Simulation summary

compound	symmetry	case	method	remark	result	measured
ScSbTe3	Cmc21	-	TASK	-	conduction-band effective mass 0.33 mₑ	-
Y2NbCu6	P6/mmm	-	PBEsol	-	formation energy -0.04 eV atom⁻¹	-
MnNi3	I4/mmm	-	PBEsol	-	formation energy -0.07 eV atom⁻¹	-
Cu3AsS3Se	Aem2	-	PET-OMat-S (machine-learned potential)	-	incompressibility 71 GPa	-
Hg2Cd4S3Se3	P3m1	under biaxial strain of +1.6% in the (0001) plane, other dimensions fixed	HSE06	-	average nearest-neighbor distance 2.612 Å; shortest S–neighbor distance in the first coordination shell 2.570 Å; d_max from S to its first coordination shell 2.624 Å	-
HfSHCl	R3m	-	HSE06+D3(BJ)	-	formation energy -1.55 eV atom⁻¹	-
NiAs-type vanadium monosulfide	-	-	r2SCAN+rVV10	-	cell volume per atom 13.2 Å³/atom	volume 14.21 Å³/atom (diffraction)
BaPtCdGa2	I-4m2	-	r²SCAN	-	volumetric mass density 8.406 g/cm³; average nearest-neighbor distance 2.829 Å; a 4.602 Å; cell length c 10.90 Å; mean Cd-site bond distance (CN = 4) 2.649 Å	-
VNi	P4/mmm	-1% strain applied along the [001] axis	MEAM (force field)	-	cell volume per atom 12.3 Å³/atom	-
UCo5Si3	P4/mmm	-	PBEsol	-	single-crystal elastic constant C33 282.8 GPa; single-crystal elastic constant C44 127.3 GPa; Poisson's ratio (Hill) 0.301; polycrystalline P-wave velocity 5.528 km/s; polycrystalline shear wave velocity 2.951 km/s; elastic-constant Debye temperature T_D 423.9 K	-
TaNbW6	P4/mmm	+3% equibiaxial strain in (001)	PBEsol	-	cell volume per atom 16.7 Å³/atom	-
CuIrNiAl	Pmmm	-	PBEsol	doubtful: differences from other cells or methods may come from unequal k-meshes, smearings or other settings	Hill shear modulus 83.13 GPa; VRH Young's modulus 221.4 GPa	-
MnRu2Al3	P4/mmm	-	HSE06	doubtful	formation energy -0.69 eV atom⁻¹	-
Ba2PbScTi2O9	P-3m1	-	HSEsol	-	theoretical band gap E_g 0.00 eV	-
BaCaAl4O8	Pm	-	r²SCAN	-	cell volume per atom 11.3 Å³/atom	-
CaRu2BSi2	P4/mmm	-	PBEsol	-	incompressibility 164 GPa	-